With r2SCANh, we obtain for Bi7Cd16AlSb8O48 in R3 a volume of 13 Å³/atom.
With HSE06, we obtain for Na2ZnP2O7 in P2_1/c a calculated band gap of 6.1 eV.
Calculations on an oxygen self-interstitial in Ti5O2 in C2/c with r²SCAN yield a binding energy of one added O atom of 5.30 eV, a volume that one added O atom takes up of 1.3 Å³ and a change of the cell's net moment with one O atom added of 0.00 μB.
With r²SCAN, we obtain for CaAl2Si2 (20-21) in P-3m1 a work function of 3.4 eV.
Calculations on Ca5Pd2Bi (0 0 1) in I4/mcm with r²SCAN yield an adsorption energy of whole H2S in r2SCAN of -0.70 eV.
Calculations on CdAlSbTe in Pmn2_1 with HSE06+D3 yield a volume of 30 Å³/atom.
Calculations on GeS2 (1 1 0) in I-42d with the study of adsorption in HSE06+D4 (starting from r2SCAN's structures) yield an adsorption energy of CO by HSE06+D4 of -0.24 eV.
Calculations on Mg5Pt3 in C2/m with r²SCAN yield a volume of 18 Å³/atom.
Calculations on Mn2Os7 in P-3m1 with r²SCAN yield a bulk modulus of 314 GPa.
Calculations on HfTa2Te6 in C2/m with rev-vdW-DF2 yield an energy of formation of -0.5 eV/atom.
Calculations on Cd2ZnS3 in Imm2 with r²SCAN yield an electronic permittivity by r2SCAN of 5.50.
With r²SCAN, we obtain for Pd3PtS4 in P4_2/m a density of 7.71 g/cm³, an energy above competing phases of 4 meV/atom and a cohesive energy of 4.21 eV/atom.
With r²SCAN, we obtain for Sc24Ge8CN16 in P-6m2 (non-spin-polarized) an energy of formation of -1.6 eV/atom.
With r²SCAN, we obtain for Zr4CuO2 (1 3 1) in Cmcm a surface energy of 1.7 J/m2.
Calculations on Ti6CoAs2 in P-62m with r²SCAN yield a bulk modulus of 146 GPa.
With r²SCAN, we obtain for MnFe2Co3 in P-3m1 a density of 8.27 g/cm³, an energy above competing phases of 0 meV/atom, a cohesive energy of 4.68 eV/atom and a states at Fermi level of 0.15 per eV per atom.
Calculations on Li3La4Bi8 (1 1 4) in P-4m2 with r2SCAN+rVV10 yield a work function of 4.1 eV.
Calculations on the (01-18) surface of Ta3Mo2 in R-3m with r²SCAN yield a work function of 4.4 eV.
With r²SCAN, we obtain for BeHf6N4 in C2/m a calculated band gap of 0.0 eV.
With r²SCAN, we obtain for Tm5InGa2 in I4/mcm a volume of 25 Å³/atom.
With HSE06, we obtain for BaGa4O7 in C2/c a net moment of 0.0 μB/atom.
With HSE06 (on a learned potential's structures, which DFT didn't relax again where its forces were small, with any size correction from that potential's own relaxations, and in HSE06's lattice), we obtain for pyrochlore Lu2Ge2O7 in Fd-3m a migration barrier for interstitial Cu along the easiest path, by HSE06 of 2.036 eV.
With B3LYP, we obtain for LiCu7Zn16Al8S32 in I-42m a density of 3.53 g/cm³ and an energy above competing phases of 1 meV/atom.
With r2SCAN+rVV10, we obtain for ZrTiPd (0 0 1) in P4/nmm a surface energy of 2.1 J/m2.
Calculations on Fe8Ni (5 1 -1) in C2/m with r²SCAN yield a surface energy of 2.7 J/m2.
Calculations on ZnBeO2 in I-42d with a hybrid's calculation of manganese's light (HSE06 ΔSCF on r2SCAN+U's structure, scaled to measurement) yield an energy of Mn²⁺'s emission of 2.197 eV.
Calculations on SrMgSn (1 0 0) in Pnma (slab: large) with the study of adsorption in BEEF-vdW (on RPBE's structures) yield a spread of the adsorption energy of H over BEEF-vdW's ensemble of 0.19 eV.
Calculations on BaAu2GeSe4 in I222 with HSE06 yield a calculated least direct gap of 1.48 eV, a calculated band gap with spin-orbit coupling of 1.45 eV, a density of 6.63 g/cm³ and an energy above competing phases of -23 meV/atom.
With DD-r2SCANH with spin-orbit coupling, we obtain for Ag2HgGeS4 in Pc a calculated band gap of 1.7 eV.
Calculations on ScAl2Ge in I4/mmm with r²SCAN yield a volume of 17 Å³/atom.
With r²SCAN, we obtain for Ag24NiSb7O32 in C2 a density of 7.63 g/cm³, an energy above competing phases of 17 meV/atom and a cohesive energy of 3.57 eV/atom.
With r2SCAN+rVV10, we obtain for PbSnTe2 (10-14) in R-3m an ionization energy of 4.4 eV.